compound & space group & case & theory & remark & result & experimental value \\
\hline
β-moly disilicide & P6222 & Zr replacing Mo, 1 in 9 & DFT-r2SCAN & - & cell length a 4.650 angstrom; c-axis length 6.554 angstrom; mean distance between the dopant and its 10 nearest neighbours 2.680 angstrom; relative change in volume per atom 2.406 % & - \\
LaTiGe2 & Cmcm & - & DFT-PBEsol & - & cell length a 4.196 angstrom; lattice parameter b 19.31 angstrom; c-axis length 4.148 angstrom; mass per unit volume 6.562 g/cm3; mean nearest-neighbour distance 2.710 angstrom; shortest interatomic contact 2.485 angstrom & - \\
Sn2S3Te & Imm2 & - & DFT-PBE & - & cell length a 7.385 angstrom; lattice parameter b 8.020 angstrom; c-axis length 10.96 angstrom; mass per unit volume 4.719 g/cm3; mean nearest-neighbour distance 2.659 angstrom; shortest interatomic contact 2.591 angstrom & - \\
MnNi3Al4 & P4/mmm & Ge replacing Al (8-fold site), 6.25% Ge & DFT-PBEsol & - & cell length a 2.820 angstrom; c-axis length 12.02 angstrom; mean distance between the dopant and its 8 nearest neighbours 2.456 angstrom; relative change in volume per atom 0.106 % & - \\
WMo & Cmme & - & DFT-PBEsol & - & cell length a 3.139 angstrom; lattice parameter b 4.445 angstrom; c-axis length 8.895 angstrom & - \\
MgZnO2 & P3m1 & - & DFT-PBEsol & - & cell length a 3.265 angstrom; c-axis length 5.125 angstrom; mass per unit volume 4.270 g/cm3; mean nearest-neighbour distance 1.971 angstrom; mean Mg–neighbor distance (4 nearest neighbors) 1.971 angstrom & - \\
Fe4Co & C2/m & - & DFT-PBEsol & doubtful & cell length a 8.014 angstrom; lattice parameter b 2.416 angstrom; c-axis length 5.921 angstrom; mass per unit volume 9.393 g/cm3; mean nearest-neighbour distance 2.404 angstrom; lattice angle β of the conventional cell 119.4 degrees & - \\
IrPdSi2 & Pmm2 & Ga replacing Si (site 4 of 6), 16.7% Ga & DFT-r2SCAN & - & cell length a 2.966 angstrom; lattice parameter b 3.645 angstrom; c-axis length 15.49 angstrom; mean distance between the dopant and its 12 nearest neighbours 2.740 angstrom; relative change in volume per atom 0.881 % & - \\
W4SSe7 & P3m1 & - & PBE+D3(BJ) & - & cell length a 3.264 angstrom; c-axis length 25.41 angstrom & - \\
Ag3Sb & Pmmn & Si replacing Sb, under +1% of biaxial strain in the (010) plane, 25% Si & DFT-PBE & - & cell length a 4.950 angstrom; lattice parameter b 5.850 angstrom; c-axis length 5.440 angstrom; mean distance between the dopant and its 12 nearest neighbours 2.962 angstrom; relative change in volume per atom -1.955 % & - \\
YSc2InN4 & I-4m2 & Si substituting for In, 1 in 4 & DFT-PBE & - & cell length a 4.659 angstrom; c-axis length 9.364 angstrom; mean distance between the dopant and its 6 nearest neighbours 2.217 angstrom; relative change in volume per atom -0.582 % & - \\
Ga4AlAs5 & Cm & - & DFT-PBEsol & - & cell length a 6.941 angstrom; lattice parameter b 4.007 angstrom; c-axis length 16.51 angstrom & - \\
In3GaSe4 & P3m1 & S substituting for Se (site 3 of 4), 1 in 16 & PBE+D3(BJ) & - & cell length a 3.954 angstrom; c-axis length 16.56 angstrom; mean distance between the dopant and its 3 nearest neighbours 2.540 angstrom; relative change in volume per atom -0.656 % & - \\
TaMoCo4 & F-43m & Ru substituting for Co, 1 in 16 & DFT-PBEsol & - & cell length a 6.616 angstrom; mean distance between the dopant and its 6 nearest neighbours 2.387 angstrom; relative change in volume per atom 1.638 % & - \\
OsRu3B8 & Amm2 & Mn replacing Ru (site 2 of 2), 1 in 9 & DFT (LDA) & - & cell length a 4.585 angstrom; lattice parameter b 5.657 angstrom; c-axis length 7.982 angstrom; mean distance between the dopant and its 8 nearest neighbours 2.115 angstrom; relative change in volume per atom -1.177 % & - \\
trigonal tellurium & - & - & PBE+D3(BJ) & - & cell length a 4.297 angstrom; c-axis length 5.958 angstrom & a = 4.457, c = 5.927 Å (A8, hexagonal, 298 K) \\
AlCu & P-1 & Ag replacing Cu (site 1 of 3), 10% Ag & DFT-PBEsol & - & cell length a 4.081 angstrom; lattice parameter b 6.386 angstrom; c-axis length 6.396 angstrom; mean distance between the dopant and its 10 nearest neighbours 2.611 angstrom; relative change in volume per atom 2.631 % & - \\
Mg2SiO4 & Fd-3m & Ga substituting for Si, 12.5% Ga & DFT-PBEsol & - & cell length a 8.118 angstrom; mean distance between the dopant and its 4 nearest neighbours 1.861 angstrom; relative change in volume per atom 1.515 % & - \\
CaCdBr4 & - & sheet & DFT-PBE & - & cell length a 4.169 angstrom; lattice parameter b 7.198 angstrom; mean nearest-neighbour distance 2.845 angstrom; thickness d from the bottommost to the topmost atom 3.183 angstrom; mean Ca–neighbor distance (6 nearest neighbors) 2.917 angstrom & - \\
YCuAs2 & P4/nmm & - & DFT-PBEsol & - & cell length a 3.867 angstrom; c-axis length 9.696 angstrom; mass per unit volume 6.924 g/cm3; mean nearest-neighbour distance 2.652 angstrom; shortest interatomic contact 2.482 angstrom & a = 3.888, c = 9.881 Å (293 K, diffraction) \\
MoRe3S4Te4 & R3m & P replacing S (next to 3 Re), 1 in 8 & DFT-r2SCAN & - & cell length a 7.130 angstrom; c-axis length 17.91 angstrom; mean distance between the dopant and its 3 nearest neighbours 2.372 angstrom; relative change in volume per atom 0.061 % & - \\
Hf3S4Se2 & P-3m1 & - & PBE+D3(BJ) & - & cell length a 3.645 angstrom; c-axis length 17.61 angstrom & - \\
HfZr2N3 & P-3m1 & Ta replacing Zr, 1 in 8 & DFT-r2SCAN & - & cell length a 3.213 angstrom; c-axis length 7.888 angstrom; mean distance between the dopant and its 6 nearest neighbours 2.255 angstrom; relative change in volume per atom -1.120 % & - \\
zinc telluride & P6222 & Bi replacing Te, 8.33% Bi & DFT-PBEsol & - & cell length a 4.281 angstrom; c-axis length 9.498 angstrom; mean distance between the dopant and its 4 nearest neighbours 2.658 angstrom; relative change in volume per atom 0.502 % & - \\
TaMoS2Se2 & P3m1 & Al substituting for Mo, 1 in 4 & PBE+D3(BJ) & - & cell length a 3.323 angstrom; c-axis length 12.27 angstrom; mean distance between the dopant and its 6 nearest neighbours 2.506 angstrom; relative change in volume per atom 1.592 % & - \\
InGa4Al3Sb6As2 & Pm & - & DFT-PBEsol & - & cell length a 7.426 angstrom; lattice parameter b 4.290 angstrom; c-axis length 14.21 angstrom & - \\
Al5P3As2 & R3m & - & DFT-PBEsol & - & cell length a 3.927 angstrom; c-axis length 48.09 angstrom & - \\
delafossite PdCoO2 & R-3m & N replacing O, 7.14% N & DFT-PBE & - & cell length a 2.861 angstrom; c-axis length 17.82 angstrom; mean distance between the dopant and its 4 nearest neighbours 1.878 angstrom; relative change in volume per atom -0.156 % & - \\
GeBi2Sb2Te7 & P3m1 & Zr replacing Bi (site 1 of 2), 16.7% Zr & rev-vdW-DF2 & - & cell length a 4.349 angstrom; c-axis length 23.66 angstrom; mean distance between the dopant and its 6 nearest neighbours 2.951 angstrom; relative change in volume per atom -0.540 % & - \\
AlB2-type VB2 & P6/mmm & C substituting for B, 1 in 16 & DFT-PBEsol & - & cell length a 2.964 angstrom; c-axis length 3.004 angstrom; mean distance between the dopant and its 3 nearest neighbours 1.670 angstrom; relative change in volume per atom -0.588 % & - \\
MoAlB & C2/c & - & DFT-PBEsol & - & cell length a 3.189 angstrom; lattice parameter b 13.98 angstrom; c-axis length 3.092 angstrom & - \\
MgHf2N3I & P4/mmm & - & DFT-r2SCAN & - & cell length a 3.169 angstrom; c-axis length 10.44 angstrom; mass per unit volume 8.712 g/cm3; mean nearest-neighbour distance 2.275 angstrom; mean Mg–neighbor distance (6 nearest neighbors) 2.216 angstrom & - \\